r²SCAN predicts that La$_2$UO$_6$ (space group Immm) has a splitting of the top two valence bands of 0.17 eV.
r²SCAN gives LuMo$_6$Se$_8$ (space group R$\bar{3}$) a mean imaginary part of the interband dielectric function from 800 to 2500 nm of 3.8.
r2SCAN+rVV10 gives Cs$_5$AgO$_2$Se (space group P4/mmm) an energy above the ground-state hull of 19 meV atom⁻¹, a crystal binding energy relative to isolated atoms of 2.87 eV atom⁻¹ and a mass per unit volume of 4.46 g/cm^3.
r2SCAN + SOC predicts that Na3InS3 (space group C2/c) has a SOC-induced valence-band spin splitting of 0.00 meV, a linear spin-splitting coefficient for holes of 0.00 eV Å, a conduction-band spin splitting of 0.00 meV and a spin-splitting coefficient α$_{CB}$ of 0.00 eV Å.
r²SCAN gives CaAu2P (space group Cm) a ρλ figure of merit along the worst transport axis of 34.1 ×10⁻¹⁶ Ω m².
r²SCAN gives MnCoGe (space group Ima2) a spontaneous magnetization of 1.31 T and a degree of spin polarisation at the Fermi energy of -4 %. Experiment gives MnCoGe (Pnma) a saturation moment per atom of 1.29 μB (polycrystal, 2 K, magnetometry to 7 T).
r2SCAN+rVV10 predicts that Ba$_3$AsP (space group Cmmm) has a c-axis electron effective mass of 0.19 m_e, an electron mass parallel to the b-axis of 0.51 m_e and an a-axis electron effective mass of 0.73 m_e.
r2SCAN+rVV10 shifted to the HSE06 gap predicts that RbLiAg$_2$Te$_2$ (space group C2/m) has a calculated absorption onset energy minus bandgap of 0.37 eV, an optical absorption edge at 10 μm⁻¹ (direct transitions only) of 2.08 eV, a direct contribution to the absorption coefficient at 589 nm of 11 per μm and an ideal solar cell efficiency for a 0.5 μm thick absorber with direct absorption only of 23.7 %.